DFT results

Q: What does RPBE give for rock-salt InN (Fm-3m)?
A: The heat of formation is 0.31 eV atom⁻¹.
Measurements on InN (wurtzite, P63mc) find a formation enthalpy of -4.6 kcal/mol, or -0.0997 eV/atom (298 K).

Q: What does PBE+D3(BJ) give for the (110) facet of stishovite (SiO2) (P4_2/mnm) (14.8 Å thin film)?
A: The E_vac − E_VBM is 8.02 eV.
Experimentally, SiO2 (amorphous) has an ionisation energy of 9.4 eV.

Task: estimate the PBEsol result for orthorhombic SnSiGe2O8 (Pmmm).
Answer: heat of formation -1.92 eV atom⁻¹

Q: What does PBE give for monoclinic Co3LiNa2O6 (C2/m)?
A: The minimum interatomic distance is 1.932 angstrom.

Q: What does PBE give for orthorhombic Ag3Sb(100) surface (Pmmn) (9.8 Å thin film)?
A: The density of states within about 0.2 eV of the Fermi energy is 0.211 states/eV per atom.

Q: What does PBEsol give for a neutral O interstitial in δ-MoN (P63mc) (32-atom cell, Mo-rich)?
A: The ΔEf is 4.28 eV.

Q: What does GLLB-SC give for a two-dimensional crystal of monoclinic ordered WS1.5Se0.5 (Pm) (1-layer slab)?
A: The theoretical electronic band gap is 2.43 eV.

Task: estimate the MACE-MPA-0 (machine-learned potential) result for SrHfCd4Sb4 (P2/m) (remark: doubtful: it relaxed to a cell whose proportions differ from the given one's by over 8%).
Answer: heat of formation -0.24 eV atom⁻¹

Task: estimate the PET-MAD-S 1.6 (machine-learned potential) result for InAlPSb (P3m1).
Answer: min. optical phonon freq. at Γ (imag. as negative) 54.97 cm-1

Task: estimate the HSEsol result for α-quartz GeO2(0001) surface (7.6 Å thin film).
Answer: theoretical electronic band gap 4.58 eV
In the lab, bulk GeO2 (hexagonal, quartz type, P3121) shows a band gap of 6.6 eV.

Q: What does PBE give for cubic InCu2La (Fm-3m)?
A: The density of states within about 0.4 eV of the Fermi energy is 0.402 states/eV per atom.

Q: What does r2SCAN give for monoclinic Al2GaScN4 (Pm)?
A: The a-axis lattice constant is 5.152 angstrom, the b lattice parameter is 3.220 angstrom and the c-axis length is 5.597 angstrom.

Q: What does PBE give for zinc-blende SnC (F-43m)?
A: The theoretical direct band gap is 0.617 eV.

Q: What does r2SCAN give for tetragonal RuWN (P4/nmm)?
A: The heat of formation is -0.07 eV atom⁻¹.

Q: What does PBE give for a (100) surface slab of In3PAsSb (thickness ≈ 9 Å, indexed as {100} in the underlying tetragonal cell)?
A: The E_vac − E_VBM is 4.69 eV.

Task: estimate the PBE+D3 result for delafossite AlAgO2 (R-3m).
Answer: theoretical largest gap near EF 1.401 eV and theoretical ε(lowest unoccupied) − ε(highest occupied) 1.401 eV
Experiment gives it an optical gap of 3.6 eV (powder, diffuse reflectance).

Task: estimate the LDA result for a two-dimensional crystal of rhombohedral Sc2Se2Te (R3m) (2-layer slab) (remark: doubtful).
Answer: E_vac − E_VBM 5.73 eV

Task: estimate the PBEsol+D3 result for orthorhombic LiB2C4(010) surface (Amm2) (7.9 Å thin film).
Answer: density of states within about 0.2 eV of the Fermi energy 0.452 states/eV per atom

Task: estimate the PBE result for Cl at the O position (next to 1 Hf and 1 Zr) in tetragonal HfZrBa2O6 (P4/mmm) (16.7% Cl-doped).
Answer: theoretical ε(lowest unoccupied) − ε(highest occupied) 0.000 eV

Q: What does PBE+D3(BJ) give for Pb at the Al position (next to 1 Al and 3 S) in hexagonal ordered AlSe0.5S0.5 (P-6m2) (site fraction 1/16)?
A: The ΔE_sub is 1.91 eV.

Task: estimate the MACE-MPA-0 (machine-learned potential) result for cubic AlP(110) surface (7.7 Å thin film).
Answer: surface energy per unit area 0.83 J/m2

Q: What does PBE give for orthorhombic GeSc2Se2Te2(100) surface (Imm2) (8.3 Å thin film)?
A: The E_vac − E_VBM is 4.37 eV.

Task: estimate the B3LYP result for Sb at the Ge position in monoclinic GeSi2N4 (P2_1/m) (site fraction 1/4).
Answer: theoretical largest gap near EF 2.683 eV and theoretical ε(lowest unoccupied) − ε(highest occupied) 0.000 eV

Task: estimate the HSE06 result for orthorhombic AlInSc2YN5 (Imm2).
Answer: theoretical electronic band gap 1.87 eV

Q: What does PBE give for Zr at the Y position (site 2 of 2) in monoclinic NbTaY2O8 (C2) (site fraction 1/4)?
A: The net spin magnetisation per cell is 1 μ_B and the maximum local spin moment is 0.331 μ_B.

Q: What does r2SCAN+rVV10 give for orthorhombic NiCo2Fe3 (Cmmm)?
A: The magnetic moment per atom is 2.23 μB per atom.

Q: What does PBEsol give for rhombohedral PbCaS2(11-20) surface (R-3m) (6.1 Å thin film)?
A: The theoretical electronic band gap is 0.34 eV.

Q: What does HSE06@PBE give for orthorhombic ordered Sn0.5Si0.5O2(010) surface (Cmmm) (6.5 Å thin film)?
A: The CBM depth below vacuum is 5.69 eV.

Q: What does Stillinger-Weber (force field) give for triclinic ordered Hg0.8Zn0.2Te (P1)?
A: The mean atomic volume is 32.6 Å³/atom.

Q: What does SevenNet-0 (machine-learned potential) give for Sr5Sb3O12 (P-1)?
A: The mean atomic volume is 14.7 Å³/atom.

Q: What does PBEsol give for cubic CuCaH3 (Pm-3m)?
A: The a-axis lattice constant is 3.567 angstrom.

Task: estimate the GFN1-xTB (tight binding) result for a neutral Mo antisite on the Se site (site 1 of 3) in trigonal MoNbSSe3 (P3m1) (periodic cell with 24 atoms) (remark: doubtful: it relaxed to a cell whose proportions differ from the given one's by over 8%).
Answer: density of states within about 0.4 eV of the Fermi energy 0.720 states/eV per atom